First-principles data

## intermetallic RhPd8 [I4/mmm, tetragonal]
SCAN+rVV10 results
calculated bandgap: 0.00 eV

## Sc2GeSe [C2/c]
r2SCAN results
formation energy per atom: -1.44 eV/atom

## HfCr2N (hafnium chromium nitride) [Cm, monoclinic]
HSE06 results
remark: doubtful
total magnetic moment per atom: 0.60 μB/atom

## NiCo4Ge2 (nickel cobalt germanide) [R-3m, rhombohedral]
SevenNet-l3i5 (machine-learned potential) results
volume per atom: 12.4 Å3/atom

## Ca2HfO4 (calcium hafnium oxide) [I4/mmm, tetragonal], under 15 GPa
PBEsol results
volume per atom: 12.8 Å3/atom

## BiOI, sheet, +0.75% biaxial strain in its plane
r2SCAN results
conduction band minimum below the vacuum level: 4.83 eV

## C4H9NO4S [Pc, monoclinic]
LDA results
remark: doubtful: it includes the strain energy of another functional's geometry
formation energy per atom: -0.77 eV/atom

## CoSc2O (cobalt scandium oxide) [R-3m, rhombohedral]
r2SCAN results
bulk modulus K: 138 GPa

## Gd2Ru4Ge5 (gadolinium ruthenium germanide) [Cmcm, orthorhombic]
PBE+U results
formation energy per atom: -0.40 eV/atom

## Cs3LiPd2H4 (cesium lithium palladium hydride) [Amm2, orthorhombic]
HSE06 results
calculated Eg^dir: 1.253 eV

## Co3Cu2 [R-3m]
EAM (force field) results
remark: without LO-TO splitting
ω_max(Γ): 297 cm-1

## InGa4N2As3 [R3m, rhombohedral]
N12 results
volume per atom: 18.7 Å3/atom

## Cr3Au5 [Cmmm]
r2SCAN results
remark: not the ground state
volume per atom: 17.1 Å3/atom

## C16H22O8 [P-1, triclinic], under 2 GPa
PET-OMat-S+D3(BJ) (machine-learned potential) results
lowest Γ-point phonon frequency excluding acoustic modes (imaginary reported as negative): 76.63 cm-1

## Nb4B2PtSe [P-6m2]
optB86b-vdW results
density of states within about 0.2 eV of the Fermi energy: 0.476 states/eV per atom

## CdSiN2 [I-42d, tetragonal]
BLYP results
calculated bandgap: 1.91 eV

## intermetallic MnFeNi6 [P4/mmm, tetragonal]
r2SCAN results
density of states within about 0.4 eV of the Fermi energy: 0.541 states/eV per atom
near-EF spin polarization: -42.48 %
highest spin magnetic moment among all atomic sites: 3.572 μ_B

## PtMoSe3Te [Pm, monoclinic]
r2SCAN+rVV10 results
formation energy per atom: -0.16 eV/atom

## FeNi7B4 [Cmm2]
PBEsol results
formation energy per atom: -0.33 eV/atom

## MoSnTe4 (molybdenum tin telluride) [Cmc2_1, orthorhombic], in the unit cell of ZrSnTe4
r2SCAN+rVV10 results
total magnetic moment per atom: 0.22 μB/atom

## Pb5CdSn2S8 (lead cadmium tin sulfide) [Cm, monoclinic]
LDA results
directionally averaged hole effective mass (harmonic mean): 0.251 m0

## Na2SeS [P63mc], +0.8% biaxial strain in the (10-10) plane
HSE06 results
volume per atom: 24.1 Å3/atom

## TaTi [P4/nmm]
BEEF-vdW results
volume per atom: 17.8 Å3/atom

## body-centered cubic Mo, under uniaxial strain of +1.2% in the [001] direction
r2SCAN results
calculated bandgap: 0.00 eV
experiment: unstrained Mo (Im-3m): band gap = 0 eV (a metal, no gap)

## C10H10O4Se2 [P-1, triclinic], in the unit cell of C10H10O4S2
MVS results
calculated bandgap: 3.19 eV

## BaLuCuNiO5 [P4mm, tetragonal]
MACE-MPA-0 (machine-learned potential) results
volume per atom: 12.5 Å3/atom

## intermetallic MgCo2 [Fd-3m, cubic]
EAM (force field) results
Hill shear modulus: 50.28 GPa
Young's modulus (Voigt–Reuss–Hill average): 133.6 GPa
C11: 193.2 GPa
C12: 98.73 GPa
C44: 52.40 GPa
isotropic Poisson ratio (VRH): 0.329

## Cu2ZnSiTe4 [P1, triclinic]
r2SCAN results
volume per atom: 26.6 Å3/atom

## CaTiF6 (calcium titanium fluoride) [Fm-3m, cubic]
vdW-DF-C09 results
volume per atom: 17.4 Å3/atom
experiment: CaTiF6 (R-3m): volume = 16.99 Å³/atom (diffraction)

## CsLaCdCl6 [P312]
PBEsol results
remark: doubtful
directionally averaged hole effective mass (harmonic mean): 5.390 m0

## Rh3ReAs4 (rhodium rhenium arsenide) [Pm, monoclinic]
MS-PBEl results
formation energy per atom: -0.38 eV/atom

## In5AlP6 (indium aluminum phosphide) [C2/m, monoclinic]
r2SCAN results
remark: doubtful: this method may have relaxed the cell to another structure than the given one
density of states within about 0.4 eV of the Fermi energy: 0.298 states/eV per atom